According to GGA-PBEsol, tetragonal CdTi$_2$ (space group I4/mmm, No. 139) ((001) plane strained biaxially by +1.6%, remaining dimensions unchanged) has a density of states within about 0.2 eV of the Fermi level of 0.658 states/eV per atom, a mean Fermi velocity of 2.692 10⁵ m/s, a Drude plasma energy (mean over directions) of 3.125 eV, a Drude plasma energy (along c) of 3.059 eV, a resistivity times mean free path, ρλ (mean over directions) of 17.65 10⁻¹⁶ Ω m² and a resistivity times mean free path, ρλ (in the basal plane) of 15.48 10⁻¹⁶ Ω m².
At the r²SCAN level, AlNb$_2$C MAX phase (space group P6$_3$/mmc, No. 194) shows a density of states within about 0.2 eV of the Fermi level of 0.370 states/eV per atom.
According to r²SCAN, tetragonal Al$_2$RhNi (space group P4/mmm, No. 123) has a density of states within about 0.2 eV of the Fermi level of 0.405 states/eV per atom and a mean Fermi velocity of 4.907 10⁵ m/s.
At the r²SCAN level, alpha-scandium shows a density of states within about 0.2 eV of the Fermi level of 1.921 states/eV per atom, a mean Fermi velocity of 2.358 10⁵ m/s, a Drude plasma energy (mean over directions) of 3.792 eV, a Drude plasma energy (in the basal plane) of 3.080 eV, a Drude plasma energy (along c) of 4.916 eV and a resistivity times mean free path, ρλ (mean over directions) of 9.100 10⁻¹⁶ Ω m².
According to GGA-PBEsol, hexagonal Cu$_2$La (space group P6/mmm, No. 191) has a density of states within about 0.2 eV of the Fermi level of 0.613 states/eV per atom, a mean Fermi velocity of 5.371 10⁵ m/s, a shear modulus (Hill average) of 19.81 GPa, a Young's modulus (Hill average) of 54.61 GPa, an elastic constant C11 of 117.7 GPa and an elastic constant C12 of 85.62 GPa.
According to GGA-PBE, Nb2ZrC (space group P63/mmc) has a density of states within about 0.2 eV of the Fermi level of 1.051 states/eV per atom.
According to GGA-PBE, Ti2CGe MAX phase (space group P63/mmc) (+1% biaxial strain in the (0001) plane) has a density of states within about 0.2 eV of the Fermi level of 0.400 states/eV per atom.
According to GGA-PBE, tetragonal RhLaSi$_3$ (space group I4mm, No. 107) has a density of states within about 0.2 eV of the Fermi level of 0.358 states/eV per atom.
According to r²SCAN, A15 Mo$_3$Ge (space group Pm$\bar{3}$n, No. 223) has a density of states within about 0.2 eV of the Fermi level of 0.496 states/eV per atom.
According to DFT-LDA, cubic elemental sodium (space group Im$\bar{3}$m, No. 229) has a density of states within about 0.2 eV of the Fermi level of 0.415 states/eV per atom, a mean Fermi velocity of 11.43 10⁵ m/s, a Drude plasma energy (mean over directions) of 6.439 eV and a resistivity times mean free path, ρλ (mean over directions) of 13.13 10⁻¹⁶ Ω m². When it is measured, the plasma energy is 5.7 eV (Drude fit to optical data).
At the DFT-LDA level, HfTiC (space group Cmmm) shows a density of states within about 0.2 eV of the Fermi level of 0.616 states/eV per atom.
According to GGA-PBE, fluorite-type PtGa2 (space group Fm-3m) (at 2 GPa) has a density of states within about 0.2 eV of the Fermi level of 0.394 states/eV per atom and a mean Fermi velocity of 10.28 10⁵ m/s.
According to PW91, AlB2-type titanium diboride has a density of states within about 0.2 eV of the Fermi level of 0.137 states/eV per atom.
According to LDA (VWN), rhombohedral Sb (space group R-3m) (+0.5% uniaxial strain along [1-100]) (remark: doubtful) has a density of states within about 0.2 eV of the Fermi level of 0.076 states/eV per atom.
According to DFT-LDA, tetragonal AuHf$_2$ (space group I4/mmm, No. 139) has a density of states within about 0.2 eV of the Fermi level of 0.369 states/eV per atom and a mean Fermi velocity of 5.069 10⁵ m/s.
At the PBEsol+SOC level, TaGa3 (space group I4/mmm) shows a density of states within about 0.2 eV of the Fermi level of 0.188 states/eV per atom and a mean Fermi velocity of 3.474 10⁵ m/s.
At the PW91 level, antiperovskite Ca$_3$GeN shows a density of states within about 0.2 eV of the Fermi level of 0.753 states/eV per atom, a shear modulus (Hill average) of 39.52 GPa, a Young's modulus (Hill average) of 96.40 GPa, an elastic constant C11 of 102.9 GPa, an elastic constant C12 of 34.52 GPa and an elastic constant C44 of 43.55 GPa.
According to DFT-LDA, B2 GaRu ((110) plane strained biaxially by +2%, remaining dimensions unchanged) has a density of states within about 0.2 eV of the Fermi level of 0.929 states/eV per atom, a mean Fermi velocity of 4.664 10⁵ m/s, a Drude plasma energy (mean over directions) of 7.486 eV, a resistivity times mean free path, ρλ (mean over directions) of 5.689 10⁻¹⁶ Ω m², an energy relative to the unstrained cell of 17.02 meV/atom and a mean in-plane stress, positive in tension of 10.01 GPa.
At the GGA-PBE level, W (space group Im-3m) shows a density of states within about 0.2 eV of the Fermi level of 0.446 states/eV per atom, a mean Fermi velocity of 8.024 10⁵ m/s, a shear modulus (Hill average) of 149.7 GPa, a Young's modulus (Hill average) of 386.5 GPa, an elastic constant C11 of 517.3 GPa and an elastic constant C12 of 204.4 GPa. Experiment gives W (Im-3m) a shear modulus of 151.4 GPa (single crystal, 298 K, same in all directions), a Young's modulus of 410 GPa (wire), a C11 of 501 GPa (bcc) and a C12 of 199 GPa (single crystal, 298 K).
According to r²SCAN, WMoC (space group I-4m2) has a density of states within about 0.2 eV of the Fermi level of 0.373 states/eV per atom, a shear modulus (Hill average) of 188.1 GPa, a Young's modulus (Hill average) of 470.6 GPa, an elastic constant C11 of 679.0 GPa, an elastic constant C12 of 119.5 GPa and an elastic constant C13 of 179.5 GPa.
At the GGA-PBE level, L12 Pt3In (space group Pm-3m) shows a density of states within about 0.2 eV of the Fermi level of 0.778 states/eV per atom and a mean Fermi velocity of 3.865 10⁵ m/s.
At the LDA (VWN) level, cubic NiSc (space group Pm$\bar{3}$m, No. 221) (8 GPa) shows a density of states within about 0.2 eV of the Fermi level of 0.613 states/eV per atom and a mean Fermi velocity of 6.322 10⁵ m/s.
According to r²SCAN, L10 ZnNi has a density of states within about 0.2 eV of the Fermi level of 0.283 states/eV per atom, a mean Fermi velocity of 7.712 10⁵ m/s, a Drude plasma energy (mean over directions) of 6.441 eV, a Drude plasma energy (in the basal plane) of 5.483 eV, a Drude plasma energy (along c) of 8.021 eV and a resistivity times mean free path, ρλ (mean over directions) of 9.920 10⁻¹⁶ Ω m².
According to vdW-DF2, famatinite Cu$_3$SbS$_4$ has a density of states within about 0.2 eV of the Fermi level of 0.520 states/eV per atom.
According to DFT-LDA, cubic SnPd$_2$Li (space group Fm$\bar{3}$m, No. 225) has a density of states within about 0.2 eV of the Fermi level of 0.389 states/eV per atom and a mean Fermi velocity of 8.766 10⁵ m/s.
At the DFT-LDA level, cubic columbium carbide (space group Pm$\bar{3}$m, No. 221) shows a density of states within about 0.2 eV of the Fermi level of 1.010 states/eV per atom.
According to GGA-PBEsol, rock-salt titanium(IV) carbide (6 GPa) has a density of states within about 0.2 eV of the Fermi level of 0.148 states/eV per atom, a Drude plasma energy (mean over directions) of 3.595 eV and a resistivity times mean free path, ρλ (mean over directions) of 23.94 10⁻¹⁶ Ω m².
At the GGA-PBEsol level, B1 scandium(III) nitride (+1.5% (001) biaxial strain) shows a density of states within about 0.2 eV of the Fermi level of 0.027 states/eV per atom, an energy relative to the unstrained cell of 7.085 meV/atom and a mean in-plane stress, positive in tension of 6.536 GPa.
At the r²SCAN level, cubic MoNi (space group Pm$\bar{3}$m, No. 221) shows a density of states within about 0.2 eV of the Fermi level of 1.421 states/eV per atom, a Drude plasma energy (mean over directions) of 6.607 eV and a resistivity times mean free path, ρλ (mean over directions) of 5.089 10⁻¹⁶ Ω m².
At the RPBE level, AlB2-type zirconium boride (2.5 GPa) shows a density of states within about 0.2 eV of the Fermi level of 0.100 states/eV per atom, a Drude plasma energy (mean over directions) of 4.408 eV, a Drude plasma energy (in the basal plane) of 4.462 eV, a Drude plasma energy (along c) of 4.299 eV, a resistivity times mean free path, ρλ (mean over directions) of 22.85 10⁻¹⁶ Ω m² and a resistivity times mean free path, ρλ (in the basal plane) of 22.37 10⁻¹⁶ Ω m².
At the GGA-PBEsol level, B2 CdLa shows a density of states within about 0.2 eV of the Fermi level of 1.288 states/eV per atom, a mean Fermi velocity of 3.345 10⁵ m/s, a shear modulus (Hill average) of 18.69 GPa, a Young's modulus (Hill average) of 49.93 GPa, an elastic constant C11 of 59.36 GPa and an elastic constant C12 of 46.30 GPa.
According to GGA-PBEsol, rock-salt ZrC (space group Fm-3m) (at 6 GPa) has a density of states within about 0.2 eV of the Fermi level of 0.151 states/eV per atom, a mean Fermi velocity of 5.655 10⁵ m/s, a shear modulus (Hill average) of 180.9 GPa, a Young's modulus (Hill average) of 440.7 GPa, an elastic constant C11 of 551.6 GPa and an elastic constant C12 of 114.8 GPa. Measurements on ZrC (Fm-3m) at ambient pressure find a shear modulus of 172 GPa (single crystal, 298 K) and a C11 of 472 GPa (single crystal, 298 K, carbon-deficient, ZrC0.89 to ZrC0.94). Measurements on ZrC (cubic, Fm-3m) at ambient pressure find a Young's modulus of 382 GPa (293 K). Measurements on ZrC (rock salt, Fm-3m) at ambient pressure find a C12 of 98.7 GPa (single crystal).